In experiments on Ba3B2N4 (P212121), a = 4.247, b = 11.056, c = 14.757 Å (diffraction, on the paper's own axes). We ran DFT-PBEsol on Ba3B2N4 in P212121 (+1.6% biaxial strain in the (001) plane) and found that its length of lattice vector a is 4.274 Å, its cell parameter along the b axis is 11.15 Å, its lattice parameter c is 14.37 Å, its density is 4.752 g/cc, its mean NN distance is 1.813 Å and its minimum distance from B to its nearest neighbors is 1.343 Å.

When HfTi2WN4 in P3m1 (at 4.5 GPa) is calculated with SCAN, the average DOS within approximately ±0.2 eV of the Fermi level is 0.480 states/eV per atom.

We ran LAK on FePtPdNi in No. 47 and found that its average DOS within approximately ±0.2 eV of the Fermi level is 0.534 states/eV per atom, its average band velocity magnitude at EF is 4.175 10⁵ m/s, its degree of spin polarisation around EF is -59.12 % and its largest on-site spin moment is 3.472 μ_B.

We ran DFT-PBEsol on Nb4Pd3P8 in No. 115 (under an applied pressure of 3 GPa) and found that its average DOS within approximately ±0.4 eV of the Fermi level is 0.412 states/eV per atom.

When antiperovskite Mn3PdN is calculated with PET-OMat-S (machine-learned potential) (remark: not the ground state), the G_VRH is 40.49 GPa, the Young's modulus E in the Hill approximation is 111.9 GPa, the elastic stiffness constant C11 is 211.1 GPa, the elastic stiffness constant C12 is 131.1 GPa, the elastic stiffness constant C44 is 40.80 GPa and the νH is 0.382.

When GaBSb2 in No. 12 is calculated with DFT-r2SCAN, the average DOS within approximately ±0.2 eV of the Fermi level is 0.410 states/eV per atom.

We ran DFT (LDA) on In2NP in No. 187 (remark: doubtful) and found that its average DOS within approximately ±0.2 eV of the Fermi level is 0.201 states/eV per atom.

We ran PET-OMAD-S (machine-learned potential) on Sn3SeTe2 in No. 164 (-2.25% (0001) biaxial strain, out-of-plane dimension fixed) (remark: without LO-TO splitting) and found that its top zone-centre optical mode is 146 cm-1.

When HfGeO4 in No. 119 is calculated with DFT-PBE (remark: doubtful: it includes the strain energy of another functional's geometry), the enthalpy of formation is -2.46 eV atom⁻¹.

We ran SevenNet-l3i5 (machine-learned potential) on LaPtCdCu in No. 216 and found that its atomic volume is 21.1 Å³ per atom.

When a sheet of ZnH2O2 is calculated with DFT-r2SCAN (remark: doubtful), the directional harmonic mean hole mass ⟨1/mh*⟩⁻¹ is 1.310 m_0.

When NbP in I41md (+1.5% biaxial strain in the (100) plane) is calculated with DFT-PBEsol, the atomic volume is 15.8 Å³ per atom.

When RbPF6 in No. 148 is calculated with DFT-PBEsol (remark: doubtful: two programs disagree under PBEsol), the atomic volume is 14.8 Å³ per atom.

We ran PET-OMAD-S+D3(BJ) (machine-learned potential) on MgZn5Se3Te3 in No. 156 and found that its atomic volume is 25.0 Å³ per atom.

We ran MACE-MPA-0 (machine-learned potential) on In4PAs2Sb in No. 6 (uniaxially strained by -2% along [010]) and found that its atomic volume is 30.1 Å³ per atom.

When V6GeAl in Pm-3 is calculated with SevenNet-0 (machine-learned potential), the enthalpy of formation is -0.24 eV atom⁻¹.

When Pb2CoZnSe4 in No. 123 is calculated with revTPSS (remark: doubtful), the largest on-site spin moment is 1.366 μ_B.

In the lab, GaAlO3 (alloy, R-3c) shows a band gap of 6.45 eV (film, XPS energy-loss onset). We ran GLLB-SC on GaAlO3 in No. 8 (uniaxial [001] strain of +3%, laterally clamped) and found that its computed band gap is 5.44 eV.

When GePb3 in No. 115 (under an applied pressure of 2 GPa) is calculated with SCAN (remark: doubtful), the average band velocity magnitude at EF is 6.247 10⁵ m/s.

When BaFe4Sb12 in No. 204 is calculated with DFT-PBE, the magnetic moment is 0.11 μB/atom.

We ran EAM (force field) on Fe3Pt4Ni5 in No. 47 and found that its G_VRH is 54.03 GPa, its Young's modulus E in the Hill approximation is 148.2 GPa, its νH is 0.372, its isotropic aggregate VP is 4.300 km/s, its polycrystalline transverse sound velocity is 1.942 km/s and its Debye temperature ΘD from the average sound velocity is 284.8 K.

When Cs2LiAsBr6 in No. 123 is calculated with PBEsol+SOC (remark: doubtful), the average DOS within approximately ±0.2 eV of the Fermi level is 0.166 states/eV per atom.

When MnMoGe2 in No. 4 ((001) in-plane biaxial strain of -1%) is calculated with DFT-PBE, the average DOS within approximately ±0.2 eV of the Fermi level is 0.583 states/eV per atom, the degree of spin polarisation around EF is 2.30 %, the largest on-site spin moment is 2.574 μ_B, the strain energy is 2.969 meV per atom and the average in-plane normal stress (+ tensile, − compressive) is -3.068 GPa.

When Al2PSb in R3m is calculated with DFT-PBEsol, the computed band gap is 0.33 eV.

We ran DFT-PBEsol on WTiO4 in No. 65 and found that its atomic volume is 10.7 Å³ per atom.

When NaLaZr2O6 in No. 123 (under an applied pressure of 4 GPa) is calculated with DFT (LDA), the atomic volume is 13.2 Å³ per atom.

We ran SevenNet-l3i5 (machine-learned potential) on Sc2InGaSe6 in No. 164 and found that its atomic volume is 26.8 Å³ per atom.

Experiment gives unstrained BN (hexagonal, AA' stacking, P63/mmc) a highest zone-centre phonon of 1366 cm⁻¹ (Raman spectroscopy). We ran r2SCAN+rVV10 on BN in No. 187 ((0001) in-plane biaxial strain of +1%) (remark: without LO-TO splitting) and found that its top zone-centre optical mode is 1312 cm-1.

When TlCr3F10 in No. 225 is calculated with PBE+U, the atomic volume is 11.6 Å³ per atom.

We ran HSEsol on Ge5SSeTe3 in Cm and found that its computed band gap is 0.89 eV.

We ran DFT-PBEsol on CdZnSSe in P3m1 (+1.2% uniaxial strain along [0001]) and found that its atomic volume is 23.5 Å³ per atom.

When ScAl2GaN4 in No. 8 (under an applied pressure of 7.5 GPa) is calculated with PET-OMat-S (machine-learned potential), the atomic volume is 11.4 Å³ per atom.